DFT results

Experimentally, Bi (rhombohedral, R-3m) has a work function of 4.34 eV. DFT (r2SCAN) predicts that the (0001) surface of rhombohedral Bi (space group R-3m) has a work function of 4.04 eV.

DFT-PBEsol gives Ta₂Ni₃Rh₃ (space group Pmmm) a net moment of 0.00 μB per atom.

r2SCANh predicts that CaIn₂O₄ (space group Fd3̄m) has an energy of formation of -2.25 eV per atom.

r2SCAN+U predicts that GeVO₄ (space group I4₁md) has a volume of 9.6 Å³ per atom.

HSE06 with spin-orbit coupling predicts that ordered Hg₀.₁₂₅Zn₀.₈₇₅TeO₄ (space group C2) has a narrowing of HSE06's band gap by spin-orbit coupling of 0.06 eV.

DFT (r2SCAN) gives Cu₁₅Al₄Sn (space group P4/mmm) a volume of 12.5 Å³ per atom.

DFT (r2SCAN) predicts that Ga₂GeS₄ (space group C2/m) has a density of 4.06 g/cm³, an energy above competing phases of 182 meV/atom and a cohesive energy of 3.54 eV/atom.

r2SCAN+U gives CdZn₈Fe₃(PO₄)₈ (space group P1̄) (remark: the magnetic order is undecided) a largest atomic moment of 3.56 μB, a magnetisation of 0.22 T and a lead of parallel spins over the best other order of 0.0 meV per magnetic atom.

r2SCAN+rVV10 predicts that the (010) surface of Ba2ZnO3 (space group C2/c) has a surface energy of 0.78 J/m².

DFT (r2SCAN) predicts that NaPt₃Si₂ (space group Imm2) has a volume of 16.5 Å³ per atom.

r2SCAN+rVV10 predicts that Sc2Ge2O7 (space group P21/c) has an elongation of the equilibrium shape of 1.01, a flatness of the equilibrium shape of 1.19, a share of the equilibrium shape on its main form of face of 29 %, a mean surface energy of the equilibrium shape of 1.145 J/m², a formation energy of a 5 nm particle of -2.630 eV per atom and a sphericity of the equilibrium shape of 0.92.

When CoSO4·H2O (C2/c) is measured, the bulk modulus is 53 GPa (single crystal, 295 K, single-crystal XRD in a diamond anvil cell). r2SCAN+U predicts that kieserite-type CoSO₄·H₂O has a bulk modulus of 61 GPa.

r2SCANh predicts that Mg₈Cd₃BeS₁₂ (space group P1) has a theoretical least direct gap of 3.87 eV, a theoretical band gap with spin-orbit coupling of 3.86 eV, a density of 2.86 g/cm³ and an energy above competing phases of 43 meV/atom.

r2SCAN+rVV10 gives PbLaCuS₃ (space group Pnma) an energy of formation of -1.36 eV per atom.

hybrid DFT (HSE06) predicts that chalcopyrite MgSiAs₂ (carriers: electrons) has a least vertical distance from the electrons' band to the next, near its edge, in HSE06, up to 5 eV of 0.64 eV.

DFT (r2SCAN) gives a (310)-oriented surface of Zr₆As₂O (space group C2/m) a work function of 3.75 eV.

DFT (r2SCAN) gives a (010)-oriented surface of Nb₅Co (space group Cmmm) an adsorption energy of whole H2O in r2SCAN of -0.93 eV.

In experiments on Bi2MoO6 (orthorhombic Aurivillius (gamma), Pca21), the band gap is 2.48 eV (powder, UV-vis diffuse reflectance). hybrid DFT (HSE06) gives Bi2MoO6 (space group Cmce) a theoretical band gap of 0.90 eV.

DFT (r2SCAN) predicts that LaIr₃Ge₂ (space group Imma) has a volume of 17.6 Å³ per atom.

DFT (r2SCAN) gives the (010) surface of Mg8Hg3ZrS12 (space group P1) a surface energy of 0.38 J/m².

DFT (r2SCAN) gives Nd₃Cu₄Ge₄ (space group Immm) an energy of formation of -0.66 eV per atom.

DFT (r2SCAN) predicts that Hf2Al (space group I4/mcm) has a shear modulus of 61 GPa and a Young's modulus of 156 GPa.

r2SCAN+rVV10 gives a (010)-oriented surface of ThMoSi₂ (space group Pnma) a surface energy of 1.80 J/m².

HSEsol predicts that Ag₁₆In₇SbB₈S₃₂ (space group I4̄) has a theoretical band gap of 1.51 eV.